First-principles data

Task: estimate the DFT (r2SCAN) result for trigonal Au$_3$InBi (space group No. 156) ((0001) in-plane biaxial strain of +3%, no out-of-plane cell relaxation).
Answer: average distance from each atom to its closest neighbor 2.851 Å, shortest Au–neighbor distance in the first coordination shell 2.803 Å and longest center-to-vertex distance in the Au coordination polyhedron 3.760 Å

Q: What does N12 give for trigonal Ir$_2$Ni (space group No. 164)?
A: The mean atomic volume is 13.0 Å^3/atom.

Task: estimate the PET-OMat-S (machine-learned potential) result for tetragonal AgNaIn$_2$Se$_4$ (space group No. 121) (remark: without LO-TO splitting).
Answer: highest-frequency Γ mode without LO–TO splitting 204 1/cm

Task: estimate the r2SCAN+D3(BJ) result for Cu2Al3 (space group P-3m1) (+1.6% biaxial strain in the (10-10) plane).
Answer: electronic density of states near the Fermi level (within about 0.2 eV) 0.232 states/eV per atom

Q: What does MACE-MPA-0 (machine-learned potential) give for Ca5Al4Sn (space group P4/mmm)?
A: The arithmetic mean of the Voigt and Reuss shear moduli is 26.98 GPa, the polycrystalline Young's modulus (Hill) is 64.97 GPa, the elastic tensor component C$_{11}$ is 55.56 GPa, the elastic tensor component C$_{12}$ is 24.43 GPa, the elastic tensor component C$_{13}$ is 28.41 GPa and the elastic tensor component C$_{33}$ is 55.78 GPa.

Q: What does SevenNet-0+D3(BJ) (machine-learned potential) give for triclinic C$_8$H$_9$BrN$_2$O$_3$ (space group No. 2) (remark: doubtful: it relaxed to a cell whose proportions differ from the given one's by over 8%)?
A: The heat of formation is -0.41 eV atom⁻¹.

Q: What does rev-vdW-DF2 give for monoclinic Ge$_3$SSe$_3$Te$_2$ (space group No. 8)?
A: The electronic density of states near the Fermi level (within about 0.2 eV) is 0.392 states/eV per atom.

Q: What does HISS give for monoclinic Mo$_4$VSTe$_9$ (space group No. 8)?
A: The electronic density of states near the Fermi level (within about 0.4 eV) is 0.188 states/eV per atom.

Task: estimate the SevenNet-0 (machine-learned potential) result for rhombohedral LuNi$_4$Ga$_2$Al (space group No. 166).
Answer: lowest zone-center optical phonon frequency (negative if imaginary) 73.97 1/cm

Q: What does GFN1-xTB (tight binding) give for monoclinic Nb$_2$Mo$_3$Se$_{10}$ (space group No. 8) (under 2 GPa) (remark: doubtful: the average over energy may be far from the value at the Fermi level itself, and can even change the other way)?
A: The electronic density of states near the Fermi level (within about 0.4 eV) is 0.629 states/eV per atom.

Task: estimate the DFT (PBEsol) result for InGaAl10N10As2 (space group P1) (under uniaxial strain of +2% in the [100] direction).
Answer: electronic density of states near the Fermi level (within about 0.4 eV) 0.072 states/eV per atom, E(ε) − E(0) 2.137 meV atom⁻¹ and σ$_{uniaxial}$ (tensile > 0) 2.941 GPa

Task: estimate the SevenNet-l3i5 (machine-learned potential) result for orthorhombic KAg$_3$F$_6$ (space group No. 65).
Answer: mean atomic volume 17.6 Å^3/atom

Task: estimate the DFT (PBEsol) result for SmAg2Ge2 (space group I4/mmm) (under biaxial strain of +1% in the (001) plane).
Answer: lattice strain Δd/d$_0$ of the (001) planes -0.905 %

Task: estimate the SevenNet-l3i5 (machine-learned potential) result for rhombohedral Ru$_4$GaGe$_3$ (space group No. 146).
Answer: arithmetic mean of the Voigt and Reuss shear moduli 49.00 GPa, polycrystalline Young's modulus (Hill) 132.6 GPa, elastic tensor component C$_{11}$ 239.8 GPa, elastic tensor component C$_{12}$ 126.8 GPa, elastic tensor component C$_{13}$ 98.49 GPa and elastic tensor component C$_{33}$ 232.4 GPa

Task: estimate the DFT-LDA result for CAl4F6O (space group R3m).
Answer: orientationally averaged effective hole mass (harmonic average) 0.993 m0

Q: What does DFT (r2SCAN) give for tetragonal BaCu$_2$O$_2$ (space group No. 141) ((001)-plane biaxial strain: +3%) (remark: doubtful)?
A: The length of lattice vector c is 9.815 Å and the shortest Ba–neighbor distance in the first coordination shell is 2.591 Å.
Experiment gives unstrained BaCu2O2 (I41/amd) a = 5.722, c = 10.064 Å (diffraction).